* Ni5Cu4 [I4/mmm], (001) surface, 3.5 Å film: HSE06 (remark: doubtful: it includes the strain energy of another functional's geometry) surface energy γ 1.25 J/m^2
* Gd6MoO12 [R-3]: HSE06 calculated largest spacing between adjacent energy levels near the Fermi level 3.191 eV, calculated occupied-unoccupied gap 3.191 eV, maximum local spin moment 6.910 Bohr magnetons
* CaAgAsO4 [I-4], (100) surface, 5.6 Å film: PBEsol calculated Eg 2.71 eV
* Ir8Rh, (100) film, about 8 Å thick ({110} on the underlying cubic axes), with Co for the outermost Ir: PBEsol mean nearest-neighbor separation 2.483 Å, geometric thickness (center to center of the outermost atoms) 6.228 Å, nearest-neighbour separation between a substitutional atom and the host film 2.444 Å
* VPd2 [C2/m]: PBEsol (remark: doubtful: it relaxed to a cell whose proportions differ from the given one's by over 8%) average DOS within approximately ±0.4 eV of the Fermi level 0.831 states/eV per atom
* Cd2Hg3Se2Te3 [Cm], neutral Se-on-Te antisite defect (next to 1 Cd and 3 Hg), 30-atom cell: rSCAN calculated occupied-unoccupied gap 0.000 eV
* K3Ag3As2 [R-3m]: PBEsol (remark: doubtful: two programs disagree under PBEsol) V/N 26.8 Å^3/atom [observed: volume 27.64 Å³/atom (diffraction)]
* Hf2Se3Te [P3m1], P substituting for Te (site 1 of 2), 1 in 8: rVV10 average DOS within approximately ±0.4 eV of the Fermi level 0.186 states/eV per atom
* Pt5Ni [Cmmm], (010) surface, 5.8 Å film: r²SCAN net magnetization 0.38 μB/atom
* Mg2Cd3SSe4 [R3m], (11-20) surface, 8.4 Å film: HSE06 surface energy γ 0.37 J/m^2
* Co4Pt [I4/m]: PBEsol+SOC net magnetization 1.38 μB/atom
* Ti10ZnSb5 [C2], neutral Ti vacancy (15-fold site), 32-atom cell: r²SCAN+SOC (remark: doubtful: the average over energy may be far from the value at the Fermi level itself, and can even change the other way) average DOS within approximately ±0.4 eV of the Fermi level 0.859 states/eV per atom
* ScTi3Co8 [R3m]: SOGGA average DOS within approximately ±0.4 eV of the Fermi level 1.365 states/eV per atom
* SbAs3Te6 [P21/m], substitutional P on the As site (site 1 of 3), 1 in 12: vdW-DF2 (remark: doubtful: it includes the strain energy of another functional's geometry) substitutional energy 0.47 eV
* ScHf2NbO8 [C2], N substituting for O (4-fold site), 1 in 16: r²SCAN+rVV10 calculated largest spacing between adjacent energy levels near the Fermi level 2.079 eV, calculated occupied-unoccupied gap 0.940 eV
* FePd6In [P4/mmm], substitutional Tl on the In site, 1 in 4: r²SCAN substitutional energy 1.02 eV